Relaxed structures from a DFT study of interstitial Ti in HfSiO4 (I41/amd)

They can include metastable forms and reference structures, such as a clean host or a free molecule. Learned potentials proposed many of the starting structures, and made any amorphous part.

A periodic cell (Hf16O64Si16Ti, charge +2, net moment 2 μB), relaxed in HSE06 with forces of up to 0.13 eV/Å left:
97
Lattice="6.5812 -6.5812 5.9708 6.5812 6.5812 5.9708 -6.5812 -6.5812 5.9708" pbc="T T T"
O -1.234 -1.726 2.647
O 1.202 -1.577 2.629
Si -0.026 -1.643 3.727
Hf 3.362 1.658 3.738
O 3.297 -0.451 4.108
O 3.306 -2.873 4.159
O 0.035 -2.858 4.787
O -0.029 -0.413 4.785
Hf 0.023 -4.943 5.194
Si 3.284 -1.639 5.225
O -2.066 -4.842 5.522
O 2.061 -4.953 5.645
O 4.456 -4.933 5.609
O 2.062 1.622 5.562
O 4.491 1.641 5.628
O -4.555 -5.083 5.942
O 2.067 -1.644 6.291
O 4.497 -1.628 6.296
Si -3.113 -4.854 6.71
Si 3.27 -4.944 6.723
Hf -0.006 -1.657 6.716
Hf 6.573 -1.635 6.715
Si 3.253 1.632 6.678
Hf 6.422 4.806 6.652
O -0.026 -6.154 7.118
O -0.017 -3.731 7.122
O 6.443 -3.699 7.108
O 6.589 0.413 7.114
O 6.6 2.819 7.108
O 6.241 -6.128 7.165
Ti -4.945 -6.48 7.448
O -2.969 -6.132 7.749
O 3.303 -6.154 7.801
O -3.165 -3.699 7.812
O 3.292 -3.732 7.798
O 3.256 0.428 7.768
O 3.246 2.842 7.761
Hf 3.265 -8.231 8.212
Si 0.005 -4.943 8.196
Si 6.391 -4.855 8.209
Hf 3.282 -1.657 8.202
Si 6.59 1.612 8.191
Hf -3.147 -8.356 8.269
O -1.158 -8.275 8.636
O 1.232 -8.218 8.62
O 5.35 -1.659 8.636
O 7.779 -1.673 8.613
O -1.221 -1.627 8.624
O 1.209 -1.646 8.629
O 7.838 -5.089 8.964
O 5.365 1.632 9.233
O 1.214 -4.951 9.274
O -1.183 -4.935 9.309
O 7.788 1.627 9.282
O 5.346 -4.843 9.399
Hf 3.319 1.636 9.615
Si 0.05 -8.244 9.714
Hf 3.252 -4.944 9.725
Si 6.573 -1.668 9.7
Si -0.008 -1.639 9.694
Hf 9.851 1.611 9.712
O 3.232 -9.474 10.121
O 3.297 -7.033 10.115
O 3.245 -2.86 10.13
O 9.822 -2.876 10.109
O 3.305 -0.415 10.136
O 9.846 -0.448 10.116
O 0.034 -9.457 10.781
O 0.011 -7.029 10.774
O -0.035 -2.874 10.76
O 6.626 -2.894 10.769
O -0.018 -0.451 10.812
O 6.559 -0.452 10.776
Hf -0.089 -11.501 11.179
Si 3.284 -8.248 11.19
Hf 0.004 -4.972 11.177
Si 9.806 -1.664 11.176
Si 3.304 -1.646 11.191
Hf 6.533 -4.946 11.28
O 2.067 -4.952 11.608
O 4.489 -4.95 11.657
O 2.078 -8.255 12.277
O 4.507 -8.24 12.254
O 4.51 -1.727 12.273
O 11.014 -1.694 12.255
O 2.075 -1.584 12.287
O 8.624 -1.637 12.27
Si 3.263 -4.968 12.699
Hf 6.591 -1.649 12.681
O 6.599 -6.153 13.124
O 6.608 -3.739 13.129
O 3.265 -6.168 13.776
O 3.255 -3.761 13.783
Hf 3.285 -8.216 14.173
Si 6.601 -4.949 14.213
O 7.792 -4.959 15.327
O 5.363 -4.94 15.263

A periodic cell (Hf16O64Si16Ti, charge +1, net moment 1 μB), relaxed in HSE06 with forces of up to 0.24 eV/Å left:
97
Lattice="6.5812 -6.5812 5.9708 6.5812 6.5812 5.9708 -6.5812 -6.5812 5.9708" pbc="T T T"
O 1.204 -1.635 2.646
O -1.241 -1.719 2.668
Si -0.022 -1.659 3.731
Hf 3.355 1.655 3.73
O 3.285 -0.435 4.127
O 3.301 -2.873 4.167
O 0.025 -2.866 4.804
O -0.021 -0.424 4.788
Hf 0.022 -4.949 5.199
Si 3.283 -1.641 5.221
O -2.062 -4.847 5.533
O 2.059 -4.951 5.645
O 4.456 -4.922 5.604
O 2.06 1.627 5.573
O 4.488 1.637 5.628
O -4.54 -5.08 5.904
O 2.068 -1.644 6.294
O 4.495 -1.626 6.297
Si -3.12 -4.871 6.718
Si 3.271 -4.943 6.718
Hf -0.006 -1.659 6.718
Hf 6.573 -1.637 6.71
Si 3.256 1.633 6.682
Hf 6.466 4.854 6.673
O -0.017 -6.149 7.12
O -0.018 -3.73 7.13
O 6.467 -3.7 7.112
O 6.588 0.408 7.121
O 6.595 2.812 7.106
O 6.198 -6.127 7.158
Ti -4.943 -6.486 7.451
O -2.923 -6.128 7.759
O 3.293 -6.15 7.799
O -3.19 -3.7 7.807
O 3.293 -3.73 7.79
O 3.257 0.427 7.771
O 3.247 2.839 7.769
Hf -3.193 -8.306 8.247
Hf 3.277 -8.232 8.197
Si 0.004 -4.942 8.202
Si 6.397 -4.872 8.201
Hf 3.282 -1.659 8.201
Si 6.587 1.617 8.19
O -1.152 -8.258 8.626
O 1.24 -8.222 8.626
O 5.351 -1.659 8.634
O 7.779 -1.67 8.614
O -1.22 -1.625 8.622
O 1.207 -1.645 8.626
O 7.821 -5.086 9.005
O 5.362 1.628 9.239
O 1.216 -4.951 9.275
O -1.181 -4.924 9.315
O 7.783 1.625 9.285
O 5.34 -4.847 9.387
Hf 3.315 1.633 9.634
Si 0.041 -8.238 9.709
Hf 3.254 -4.948 9.718
Si 6.573 -1.669 9.7
Si -0.008 -1.641 9.698
Hf 9.853 1.632 9.703
O 3.235 -9.477 10.125
O 3.298 -7.033 10.116
O 3.253 -2.867 10.115
O 9.825 -2.872 10.11
O 3.296 -0.425 10.132
O 9.844 -0.442 10.113
O 0.03 -9.453 10.78
O 0.013 -7.024 10.777
O -0.029 -2.874 10.751
O 6.622 -2.897 10.764
O 6.558 -0.452 10.773
O -0.008 -0.435 10.793
Hf -0.081 -11.507 11.19
Si 3.284 -8.249 11.189
Hf 0.001 -4.949 11.188
Si 3.299 -1.66 11.189
Si 9.814 -1.657 11.181
Hf 6.54 -4.947 11.257
O 2.073 -4.955 11.604
O 4.493 -4.953 11.652
O 2.078 -8.251 12.276
O 4.506 -8.24 12.256
O 4.516 -1.719 12.252
O 11.008 -1.677 12.264
O 2.071 -1.64 12.27
O 8.616 -1.64 12.264
Si 3.268 -4.963 12.7
Hf 6.58 -1.649 12.691
O 6.598 -6.153 13.119
O 6.607 -3.742 13.121
O 3.267 -6.172 13.769
O 3.262 -3.768 13.785
Hf 3.283 -8.218 14.182
Si 6.6 -4.948 14.208
O 7.795 -4.954 15.316
O 5.367 -4.944 15.262

A periodic cell (Hf16O64Si16Ti, net moment 2 μB), relaxed in HSE06 with forces of up to 0.18 eV/Å left:
97
Lattice="6.5812 -6.5812 5.9708 6.5812 6.5812 5.9708 -6.5812 -6.5812 5.9708" pbc="T T T"
O -1.243 -1.721 2.677
O 1.206 -1.665 2.663
Si -0.017 -1.666 3.731
Hf 3.324 1.635 3.72
O 3.301 -0.436 4.147
O 3.295 -2.878 4.172
O 0.021 -2.87 4.813
O -0.027 -0.434 4.791
Hf 0.022 -4.949 5.201
Si 3.285 -1.648 5.224
O 2.064 -4.956 5.643
O 4.464 -4.914 5.6
O -2.044 -4.842 5.556
O 2.064 1.622 5.598
O 4.487 1.634 5.632
O -4.488 -5.011 5.777
O 2.069 -1.644 6.298
O 4.497 -1.639 6.302
Si -3.142 -4.868 6.715
Si 3.28 -4.944 6.712
Hf -0.009 -1.658 6.714
Hf 6.576 -1.641 6.705
Si 3.264 1.631 6.696
Hf 6.5 4.879 6.693
O -0.011 -6.151 7.123
O -0.01 -3.73 7.136
O 6.498 -3.698 7.111
O 6.58 0.402 7.127
O 6.589 2.806 7.106
O 6.176 -6.123 7.168
Ti -4.944 -6.461 7.451
O -2.905 -6.121 7.753
O 3.287 -6.15 7.796
O -3.222 -3.697 7.81
O 3.287 -3.73 7.783
O 3.268 0.423 7.782
O 3.253 2.838 7.779
Hf -3.225 -8.283 8.227
Hf 3.283 -8.235 8.198
Si -0.004 -4.945 8.207
Si 6.418 -4.87 8.205
Hf 3.283 -1.658 8.204
Si 6.581 1.617 8.194
O -1.154 -8.256 8.622
O 1.243 -8.226 8.628
O 5.353 -1.663 8.632
O 7.779 -1.662 8.617
O -1.222 -1.641 8.616
O 1.205 -1.646 8.622
O 7.769 -5.018 9.136
O 5.36 1.627 9.25
O 1.212 -4.955 9.276
O -1.188 -4.916 9.318
O 7.783 1.62 9.284
O 5.323 -4.84 9.366
Si 0.037 -8.242 9.704
Hf 3.254 -4.95 9.718
Si 6.572 -1.664 9.701
Si -0.011 -1.65 9.695
Hf 3.297 1.635 9.671
Hf 9.862 1.639 9.696
O 3.246 -9.466 10.123
O 3.296 -7.028 10.118
O 3.257 -2.87 10.104
O 9.828 -2.873 10.113
O 3.302 -0.434 10.127
O 9.847 -0.445 10.113
O -0.024 -2.879 10.747
O 0.028 -9.456 10.777
O 0.009 -7.027 10.776
O 6.612 -2.885 10.768
O -0.029 -0.438 10.773
O 6.56 -0.448 10.773
Hf -0.047 -11.528 11.201
Si 3.284 -8.244 11.189
Hf -0.003 -4.945 11.192
Hf 6.558 -4.949 11.222
Si 3.293 -1.667 11.186
Si 9.819 -1.659 11.186
O 2.073 -4.96 11.606
O 4.497 -4.954 11.64
O 4.517 -1.718 12.241
O 2.077 -8.243 12.273
O 4.504 -8.244 12.256
O 2.068 -1.671 12.252
O 11.008 -1.675 12.269
O 8.613 -1.643 12.262
Si 3.276 -4.964 12.696
Hf 6.571 -1.655 12.696
O 6.589 -6.159 13.108
O 6.604 -3.743 13.111
O 3.275 -6.178 13.763
O 3.268 -3.775 13.783
Hf 3.281 -8.221 14.181
Si 6.592 -4.951 14.194
O 7.792 -4.961 15.29
O 5.369 -4.949 15.258

A periodic cell (Hf16O64Si16Ti, charge -1, net moment 1 μB), relaxed in HSE06 with forces of up to 0.16 eV/Å left:
97
Lattice="6.5812 -6.5812 5.9708 6.5812 6.5812 5.9708 -6.5812 -6.5812 5.9708" pbc="T T T"
Ti 1.647 1.641 1.494
O -1.218 -1.626 2.642
O 1.218 -1.615 2.636
Si 0.002 -1.641 3.708
Hf 3.316 1.641 3.994
O 3.275 -2.846 4.11
O 3.334 -0.446 4.18
O 0.03 -2.864 4.771
O 0.002 -0.442 4.779
Hf 0.166 -4.939 5.233
Si 3.298 -1.672 5.231
O 4.504 -4.94 5.379
O -4.655 -4.94 5.571
O -2.024 -4.94 5.572
O 2.209 -4.94 5.623
O 2.086 1.642 5.752
O 4.508 1.642 5.808
O 4.504 -1.716 6.31
O 2.087 -1.599 6.291
Hf 0.03 -1.67 6.685
Hf 6.574 -1.64 6.71
Hf 6.575 4.924 6.711
Si 3.494 -4.939 6.768
Si 3.277 1.642 6.852
O 0.223 -6.195 7.107
O 6.566 -6.125 7.132
O 6.566 -3.754 7.132
O 0.223 -3.684 7.107
Si -2.235 -4.94 7.174
O 6.598 0.417 7.163
O 6.598 2.867 7.162
O 3.069 -6.194 7.817
O -3.274 -6.127 7.792
Si 5.525 -4.939 7.752
O -3.274 -3.752 7.792
O 3.068 -3.685 7.817
O 3.284 0.409 7.873
O 3.284 2.874 7.873
Hf -3.283 -8.239 8.215
Hf 3.26 -8.208 8.242
Si -0.203 -4.939 8.156
Hf 3.26 -1.671 8.241
Si 6.561 1.642 8.226
O 1.204 -8.28 8.634
O -1.214 -8.163 8.615
O -1.213 -1.717 8.615
O 5.364 -1.673 8.613
O 7.799 -1.683 8.607
O 1.204 -1.6 8.634
O 1.081 -4.939 9.301
O 5.359 1.642 9.283
O 7.796 1.641 9.285
O 5.315 -4.939 9.354
O 7.945 -4.939 9.357
O -1.213 -4.939 9.546
Si -0.007 -8.208 9.694
Hf 3.124 -4.94 9.694
Si -0.007 -1.672 9.694
Si 6.583 -1.657 9.679
Hf 9.865 1.642 9.664
Hf 3.283 1.642 9.812
O 3.289 -9.437 10.146
O 9.856 -0.452 10.081
O 3.289 -0.442 10.145
O 3.261 -7.015 10.154
O 3.261 -2.864 10.153
O 9.915 -2.852 10.151
O -0.043 -9.433 10.745
O -0.043 -0.446 10.745
O 6.611 -0.434 10.742
O 0.015 -7.034 10.814
O 6.584 -2.856 10.751
O 0.016 -2.846 10.815
Hf -0.026 -11.521 10.926
Hf 6.588 -4.94 11.084
Si 3.289 -8.238 11.217
Hf 0.008 -4.94 11.23
Si 3.289 -1.641 11.216
Si 9.879 -1.626 11.202
O 2.076 -4.94 11.611
O 4.513 -4.94 11.612
O 2.073 -8.264 12.289
O 4.509 -8.253 12.282
O 8.669 -1.698 12.262
O 2.073 -1.615 12.289
O 4.508 -1.626 12.282
O 11.086 -1.582 12.281
Si 3.311 -4.94 12.67
Hf 6.612 -1.627 12.657
O 6.589 -6.171 13.023
O 6.589 -3.708 13.022
O 3.274 -6.165 13.733
O 3.273 -3.714 13.733
Si 6.595 -4.939 14.045
Hf 3.299 -8.221 14.184
O 5.362 -4.939 15.086
O 7.788 -4.94 15.143

A periodic cell (Hf16O64Si16Ti, charge -2, net moment 2 μB), relaxed in HSE06 with forces of up to 0.12 eV/Å left:
97
Lattice="6.5812 -6.5812 5.9708 6.5812 6.5812 5.9708 -6.5812 -6.5812 5.9708" pbc="T T T"
Ti 1.645 1.64 1.492
O -1.22 -1.633 2.646
O 1.215 -1.614 2.637
Si 0 -1.643 3.708
Hf 3.265 1.641 3.969
O 3.274 -2.844 4.113
O 3.325 -0.446 4.189
O 0.037 -2.867 4.768
O -0.013 -0.454 4.788
Hf 0.169 -4.939 5.235
Si 3.295 -1.672 5.234
O 4.508 -4.941 5.381
O -4.613 -4.941 5.476
O -2.011 -4.939 5.571
O 2.212 -4.94 5.628
O 2.084 1.642 5.782
O 4.509 1.642 5.801
O 4.503 -1.71 6.309
O 2.085 -1.599 6.293
Hf 0.029 -1.671 6.685
Hf 6.574 -1.657 6.705
Hf 6.574 4.94 6.707
Si 3.507 -4.939 6.771
Si 3.29 1.642 6.853
O 0.226 -6.198 7.107
O 6.51 -6.149 7.11
O 0.228 -3.68 7.108
O 6.511 -3.731 7.109
Si -2.243 -4.939 7.174
O 6.598 0.414 7.163
O 6.598 2.869 7.163
O 3.064 -6.198 7.817
O -3.219 -6.149 7.815
Si 5.533 -4.939 7.751
O -3.22 -3.73 7.816
O 3.064 -3.681 7.817
O 3.301 0.406 7.872
O 3.301 2.878 7.871
Hf -3.283 -8.223 8.219
Hf 3.262 -8.207 8.241
Si -0.216 -4.939 8.153
Hf 3.262 -1.672 8.239
Si 6.569 1.642 8.225
O 1.206 -8.279 8.632
O -1.212 -8.169 8.616
O -1.211 -1.711 8.616
O 5.362 -1.667 8.617
O 7.796 -1.684 8.608
O 1.206 -1.599 8.632
O 1.079 -4.939 9.296
O 5.375 1.642 9.289
O 7.806 1.641 9.283
O 5.302 -4.938 9.354
O 7.903 -4.94 9.45
O -1.217 -4.94 9.544
Si -0.004 -8.207 9.691
Hf 3.122 -4.94 9.69
Si -0.004 -1.672 9.692
Si 6.581 -1.655 9.679
Hf 9.88 1.642 9.675
Hf 3.277 1.642 9.816
O 3.303 -9.425 10.137
O 3.304 -0.454 10.136
O 9.855 -0.455 10.083
O 3.256 -7.011 10.156
O 3.255 -2.867 10.156
O 9.907 -2.852 10.16
O -0.034 -9.433 10.735
O -0.035 -0.446 10.736
O 6.617 -0.431 10.74
O 0.017 -7.036 10.812
O 0.017 -2.844 10.813
O 6.57 -2.844 10.759
Hf 0.026 -11.52 10.955
Hf 6.594 -4.94 11.08
Si 3.291 -8.236 11.217
Hf -0.007 -4.94 11.22
Si 3.291 -1.643 11.216
Si 9.876 -1.626 11.204
O 2.066 -4.94 11.613
O 4.498 -4.939 11.606
O 2.076 -8.265 12.288
O 4.511 -8.248 12.279
O 8.666 -1.698 12.264
O 2.076 -1.613 12.288
O 4.511 -1.632 12.279
O 11.084 -1.587 12.281
Si 3.303 -4.94 12.671
Hf 6.61 -1.626 12.657
O 6.571 -6.176 13.024
O 6.572 -3.703 13.024
O 3.275 -6.167 13.733
O 3.273 -3.712 13.732
Si 6.582 -4.939 14.042
Hf 3.299 -8.238 14.188
O 5.363 -4.939 15.095
O 7.789 -4.94 15.113

A periodic cell (Hf16O64Si16Ti, charge -3, net moment 1 μB), relaxed in HSE06 with forces of up to 0.14 eV/Å left:
97
Lattice="6.5812 -6.5812 5.9708 6.5812 6.5812 5.9708 -6.5812 -6.5812 5.9708" pbc="T T T"
Ti 1.656 1.641 1.533
O -1.224 -1.641 2.649
O 1.211 -1.6 2.643
Si -0.004 -1.64 3.713
Hf 3.12 1.641 3.755
O 3.279 -2.837 4.119
O 3.296 -0.44 4.148
O 0.043 -2.868 4.767
O -0.036 -0.461 4.804
Hf 0.194 -4.939 5.232
Si 3.292 -1.644 5.218
O 4.515 -4.94 5.393
O -4.536 -4.94 5.484
O -1.968 -4.939 5.533
O 2.225 -4.94 5.641
O 2.096 1.641 5.738
O 4.606 1.641 5.902
O 4.501 -1.681 6.296
O 2.084 -1.591 6.283
Hf 0.031 -1.665 6.69
Hf 6.576 -1.652 6.71
Hf 6.577 4.935 6.71
Si 3.527 -4.94 6.781
Si 3.303 1.641 6.806
O 0.221 -6.203 7.11
O 6.492 -6.156 7.129
Si -2.23 -4.939 7.127
O 0.221 -3.676 7.111
O 6.494 -3.723 7.128
O 6.654 0.402 7.178
O 6.654 2.881 7.178
O -3.182 -6.171 7.744
O -3.184 -3.708 7.745
O 3.07 -6.207 7.814
Si 5.537 -4.938 7.794
O 3.069 -3.672 7.813
O 3.268 0.412 7.859
O 3.268 2.871 7.858
Hf -3.283 -8.224 8.216
Hf 3.261 -8.222 8.231
Si -0.237 -4.939 8.162
Hf 3.261 -1.658 8.229
Si 6.595 1.642 8.219
O 1.208 -8.28 8.636
O -1.208 -8.183 8.622
O -1.208 -1.698 8.622
O 5.358 -1.659 8.619
O 7.793 -1.697 8.614
O 1.208 -1.599 8.636
O 1.075 -4.94 9.283
O 5.383 1.642 9.259
O 7.819 1.641 9.295
O 5.234 -4.939 9.385
O 7.709 -4.939 9.45
O -1.219 -4.937 9.55
Si 0 -8.217 9.698
Hf 3.096 -4.94 9.699
Si 0 -1.662 9.698
Si 6.577 -1.658 9.684
Hf 9.901 1.642 9.694
Hf 3.293 1.642 9.786
O 3.318 -9.423 10.132
O 9.876 -2.858 10.119
O 3.319 -0.456 10.131
O 9.861 -0.462 10.089
O 3.247 -7.014 10.154
O 3.247 -2.865 10.154
O -0.017 -9.439 10.749
O -0.018 -0.44 10.749
O 6.623 -0.43 10.738
O 0.023 -7.044 10.813
O 0.024 -2.835 10.814
O 6.546 -2.836 10.775
Hf 0.091 -11.52 11.044
Hf 6.572 -4.939 11.116
Si 3.295 -8.235 11.214
Hf -0.038 -4.94 11.217
Si 9.873 -1.654 11.189
Si 3.295 -1.644 11.213
O 2.059 -4.94 11.615
O 4.49 -4.939 11.64
O 2.08 -8.266 12.284
O 4.517 -8.228 12.273
O 4.517 -1.652 12.273
O 8.666 -1.706 12.254
O 2.081 -1.612 12.284
O 11.082 -1.618 12.267
Si 3.283 -4.94 12.684
Hf 6.612 -1.633 12.661
O 6.588 -6.174 13.053
O 6.589 -3.705 13.052
O 3.258 -6.168 13.743
O 3.256 -3.712 13.742
Si 6.584 -4.939 14.08
Hf 3.298 -8.236 14.186
O 5.35 -4.938 15.1
O 7.788 -4.94 15.153

A periodic cell (Hf16O64Si16Ti, charge -4), relaxed in HSE06 with forces of up to 0.15 eV/Å left:
97
Lattice="6.5812 -6.5812 5.9708 6.5812 6.5812 5.9708 -6.5812 -6.5812 5.9708" pbc="T T T"
Ti 1.699 1.264 1.569
O 1.134 -1.917 2.711
O -1.283 -1.678 2.697
Si -0.062 -1.706 3.746
Hf 3.127 1.606 3.752
O 3.28 -2.843 4.141
O 3.271 -0.429 4.155
O -0.021 -0.463 4.776
O -0.038 -2.88 4.855
Hf 0.198 -4.934 5.245
Si 3.291 -1.647 5.212
O 4.53 -4.948 5.394
O -4.552 -5.004 5.515
O -1.965 -4.845 5.516
O 2.228 -4.937 5.634
O 2.092 1.634 5.723
O 4.593 1.595 5.892
O 4.505 -1.679 6.294
O 2.085 -1.56 6.284
Hf 0.038 -1.65 6.705
Hf 6.586 -1.661 6.7
Si 3.527 -4.903 6.775
Si 3.295 1.638 6.802
Hf 6.658 4.974 6.767
O 0.176 -6.149 7.11
Si -2.194 -4.8 7.114
O 6.607 -3.784 7.081
O 0.34 -3.624 7.143
O 6.631 2.846 7.14
O 6.376 -6.183 7.223
O 6.661 0.38 7.188
O -2.936 -6.149 7.646
O 3.098 -6.181 7.815
Si 5.536 -4.877 7.791
O -3.332 -3.75 7.77
O 3.029 -3.649 7.789
O 3.251 2.874 7.844
O 3.253 0.416 7.866
Hf 3.258 -8.216 8.21
Hf -3.423 -8.086 8.167
Si -0.211 -4.853 8.165
Hf 3.261 -1.657 8.22
Si 6.59 1.638 8.211
O 1.201 -8.243 8.635
O -1.222 -8.145 8.605
O -1.203 -1.685 8.629
O 5.372 -1.695 8.601
O 7.796 -1.689 8.62
O 1.216 -1.554 8.658
O 5.366 1.643 9.24
O 1.085 -4.926 9.294
O 7.804 1.634 9.307
O 5.238 -4.897 9.384
O 7.717 -4.818 9.407
O -1.224 -4.918 9.535
Si -0.029 -8.187 9.681
Hf 3.104 -4.948 9.697
Si 6.58 -1.652 9.688
Si 0.002 -1.64 9.72
Hf 9.899 1.676 9.674
Hf 3.29 1.635 9.795
O 3.262 -9.433 10.136
O 3.301 -2.885 10.089
O 9.887 -2.85 10.124
O 3.344 -0.471 10.134
O 9.868 -0.45 10.09
O 3.259 -7.016 10.164
O -0.023 -9.422 10.732
O 6.603 -0.412 10.731
O 0.018 -7.031 10.819
O 0.016 -2.827 10.808
O 6.552 -2.819 10.788
O -0.001 -0.415 10.772
Hf 0.081 -11.499 11.025
Hf 6.584 -4.916 11.092
Si 3.284 -8.244 11.217
Hf -0.042 -4.92 11.223
Si 3.339 -1.698 11.182
Si 9.888 -1.642 11.199
O 2.067 -4.951 11.605
O 4.499 -4.933 11.646
O 2.109 -1.801 12.204
O 4.548 -1.682 12.236
O 8.657 -1.676 12.249
O 2.073 -8.257 12.291
O 4.504 -8.267 12.29
O 11.087 -1.605 12.285
Si 3.285 -4.926 12.692
Hf 6.581 -1.605 12.686
O 6.594 -6.161 13.048
O 6.606 -3.69 13.048
O 3.265 -6.176 13.737
O 3.243 -3.721 13.762
Si 6.595 -4.924 14.072
Hf 3.288 -8.237 14.211
O 5.372 -4.938 15.111
O 7.795 -4.917 15.157

A periodic cell (Hf16O64Si16Ti), relaxed in HSE06 with forces of up to 0.18 eV/Å left:
97
Lattice="6.5812 -6.5812 5.9708 6.5812 6.5812 5.9708 -6.5812 -6.5812 5.9708" pbc="T T T"
O 1.183 -1.6 2.64
O -1.26 -1.727 2.677
Si -0.033 -1.65 3.723
Hf 3.312 1.613 3.678
O 3.286 -2.875 4.173
O 3.323 -0.445 4.154
O 0.037 -2.86 4.796
O -0.035 -0.423 4.791
Hf 0.04 -4.95 5.183
Si 3.291 -1.655 5.233
O -2.028 -4.835 5.514
O 2.067 -4.953 5.645
O 4.46 -4.906 5.606
O 2.054 1.608 5.58
O 4.486 1.631 5.623
O -4.486 -5.022 5.844
O 2.071 -1.643 6.3
O 4.497 -1.649 6.313
Si -3.087 -4.879 6.697
Si 3.28 -4.944 6.719
Hf -0.008 -1.659 6.708
Hf 6.576 -1.647 6.709
Si 3.257 1.625 6.674
Hf 6.5 4.917 6.663
O 0.001 -6.152 7.119
O -0.01 -3.733 7.123
O 6.474 -3.71 7.133
O 6.586 0.407 7.121
O 6.614 2.825 7.098
O 6.105 -6.13 7.211
Ti -4.947 -6.423 7.44
O -2.843 -6.127 7.718
O 3.275 -6.15 7.801
O -3.194 -3.707 7.791
O 3.287 -3.732 7.796
O 3.267 0.421 7.769
O 3.243 2.832 7.763
Hf 3.279 -8.235 8.188
Si -0.002 -4.945 8.2
Si 6.367 -4.882 8.226
Hf 3.283 -1.659 8.211
Si 6.596 1.63 8.179
Hf -3.226 -8.246 8.252
O -1.153 -8.266 8.632
O 1.239 -8.234 8.631
O -1.225 -1.655 8.601
O 5.351 -1.666 8.643
O 7.776 -1.67 8.614
O 1.204 -1.646 8.618
O 7.776 -5.038 9.062
O 5.367 1.636 9.224
O 1.21 -4.953 9.275
O -1.184 -4.91 9.312
O 7.789 1.621 9.281
O 5.311 -4.831 9.412
Hf 3.313 1.639 9.637
Si 0.038 -8.258 9.717
Hf 3.239 -4.949 9.734
Si -0.019 -1.661 9.682
Si 6.575 -1.669 9.705
Hf 9.875 1.639 9.703
O 3.236 -9.472 10.118
O 3.289 -7.029 10.12
O 3.241 -2.862 10.121
O 9.818 -2.881 10.097
O 9.845 -0.451 10.11
O 3.311 -0.423 10.128
O -0.016 -2.881 10.742
O 0.039 -9.466 10.796
O 0.01 -7.034 10.779
O 6.622 -2.892 10.773
O -0.061 -0.452 10.759
O 6.566 -0.449 10.771
Si 3.281 -8.249 11.185
Hf -0.014 -4.946 11.188
Si 3.31 -1.652 11.193
Si 9.816 -1.672 11.176
Hf -0.03 -11.561 11.253
Hf 6.542 -4.944 11.259
O 2.068 -4.959 11.608
O 4.489 -4.945 11.667
O 4.506 -8.246 12.245
O 4.534 -1.723 12.243
O 2.08 -8.251 12.277
O 11.005 -1.684 12.261
O 2.092 -1.609 12.273
O 8.614 -1.649 12.26
Si 3.26 -4.95 12.711
Hf 6.577 -1.655 12.704
O 6.59 -6.161 13.121
O 6.613 -3.751 13.128
O 3.27 -6.172 13.769
O 3.244 -3.753 13.79
Hf 3.279 -8.224 14.177
Si 6.598 -4.959 14.218
O 5.369 -4.955 15.266
O 7.804 -4.979 15.309

A periodic cell (Hf16O64Si16Ti, charge -4, net moment 2 μB), relaxed in HSE06:
97
Lattice="6.5812 -6.5812 5.9708 6.5812 6.5812 5.9708 -6.5812 -6.5812 5.9708" pbc="T T T"
Ti 1.721 1.367 1.565
O 1.135 -1.768 2.645
O -1.279 -1.689 2.672
Si -0.048 -1.675 3.719
Hf 3.103 1.589 3.741
O 3.278 -2.84 4.144
O 3.34 -0.438 4.182
O 0.014 -2.868 4.809
O -0.039 -0.463 4.777
Hf 0.208 -4.926 5.243
Si 3.308 -1.656 5.231
O 4.536 -4.945 5.388
O -4.55 -4.966 5.467
O -1.946 -4.809 5.505
O 2.243 -4.935 5.64
O 2.1 1.623 5.741
O 4.63 1.604 5.944
O 4.513 -1.712 6.315
O 2.095 -1.563 6.29
Hf 0.038 -1.654 6.687
Hf 6.589 -1.681 6.713
Hf 6.567 4.91 6.727
Si 3.553 -4.92 6.779
Si 3.305 1.63 6.807
O 0.18 -6.155 7.106
Si -2.182 -4.806 7.104
O 6.608 -3.803 7.086
O 0.342 -3.633 7.128
O 6.438 -6.236 7.219
O 6.678 0.367 7.194
O 6.645 2.842 7.151
O -2.932 -6.162 7.591
O -3.283 -3.722 7.741
O 3.104 -6.194 7.811
Si 5.568 -4.932 7.797
O 3.071 -3.667 7.814
O 3.264 0.406 7.868
O 3.25 2.869 7.85
Hf 3.243 -8.22 8.219
Hf -3.349 -8.104 8.215
Si -0.214 -4.863 8.165
Hf 3.26 -1.659 8.241
Si 6.596 1.621 8.213
O -1.203 -8.152 8.613
O 1.203 -8.25 8.64
O -1.208 -1.704 8.619
O 5.366 -1.699 8.615
O 7.787 -1.694 8.624
O 1.209 -1.563 8.654
O 5.375 1.635 9.234
O 1.085 -4.93 9.29
O 7.81 1.637 9.305
O 5.219 -4.906 9.381
O -1.221 -4.945 9.542
O 7.667 -4.827 9.45
Si -0.016 -8.198 9.692
Hf 3.105 -4.935 9.71
Si -0.007 -1.652 9.706
Si 6.573 -1.65 9.695
Hf 9.901 1.666 9.68
Hf 3.294 1.65 9.789
O 3.272 -9.413 10.125
O 3.226 -2.858 10.142
O 9.857 -2.851 10.107
O 3.348 -0.452 10.142
O 9.861 -0.453 10.093
O 3.246 -7.006 10.164
O -0.029 -9.433 10.733
O 6.602 -0.407 10.733
O 0.023 -7.048 10.83
O 0.012 -2.835 10.806
O 6.53 -2.804 10.803
O -0.037 -0.433 10.759
Hf 0.089 -11.512 11.001
Hf 6.581 -4.913 11.092
Si 3.286 -8.234 11.214
Hf -0.044 -4.95 11.216
Si 9.856 -1.655 11.185
Si 3.291 -1.648 11.217
O 2.055 -4.944 11.615
O 4.479 -4.923 11.642
O 2.076 -8.258 12.288
O 4.51 -8.257 12.275
O 4.513 -1.702 12.256
O 8.646 -1.68 12.252
O 2.058 -1.615 12.259
O 11.065 -1.644 12.265
Si 3.275 -4.925 12.695
Hf 6.568 -1.607 12.681
O 6.583 -6.171 13.046
O 6.597 -3.686 13.056
O 3.267 -6.172 13.74
O 3.22 -3.719 13.762
Si 6.589 -4.93 14.06
Hf 3.288 -8.243 14.201
O 5.373 -4.939 15.108
O 7.79 -4.932 15.136
